First-principles data

L12 Fe3Ge | LDA | density of states within about 0.2 eV of the Fermi level: 0.937 states/eV per atom | mean Fermi velocity: 2.132 10⁵ m/s | spin polarisation near the Fermi level: -67.85 % | largest spin moment on one atom: 2.113 μB [experiment: ordered moment 2.2 μB (for Fe, magnetization and Mossbauer spectroscopy)]
monoclinic Ca2Mg3Pd2 (C2/m), biaxially strained by +1% in the (001) plane | r2SCAN | density of states within about 0.2 eV of the Fermi level: 0.488 states/eV per atom | energy relative to the unstrained cell: 1.082 meV/atom | mean in-plane stress, positive in tension: 0.698 GPa